Simulation summary

With LAK, we obtain for L10 FePt (P4/mmm) a cell volume per atom of 14.6 Å³ per atom. Experiment gives it a volume of 13.70 Å³/atom (diffraction).
Calculations on iridarsenite (iridium diarsenide) (P21/c, #14) with r²SCAN+D4 yield a cell volume per atom of 17.5 Å³ per atom. As measured, it has a volume of 17.34 Å³/atom (diffraction).
With RPBE, we obtain for marcasite-type RuSb2 (Pnnm) a cell volume per atom of 22.3 Å³ per atom. In the lab, it shows a volume of 21.05 Å³/atom (diffraction).
Calculations on gamma-silver tungstate (Fd-3m, #227) with revTPSS yield a cell volume per atom of 14.5 Å³ per atom.
With HSEsol, we obtain for rock-salt strontium sulfide a calculated smallest direct gap of 3.81 eV. As measured, it has a smallest direct gap of 4.83 eV (NaCl type, single crystal, 2 K, direct gap at X point).
Calculations on chalcopyrite AgFeSe2 (I-42d) with revPBE yield an a of 5.984 Å and a unit-cell parameter c of 11.170 Å.
Calculations on monoclinic zinc diarsenide (ZnAs2) (P21/c, #14) (r²SCAN-relaxed geometry) with QSGW yield a calculated bandgap of 1.22 eV. Experimentally, it has a band gap of 0.9 eV (298 K).
Calculations on rock-salt NaBr (Fm-3m) with vdW-DF2 (remark: without LO-TO splitting) yield an ω_max(Γ) of 127 cm-1. When NaBr (Fm-3m) is measured, the highest zone-centre phonon is 135 cm⁻¹ (film, far-infrared transmission).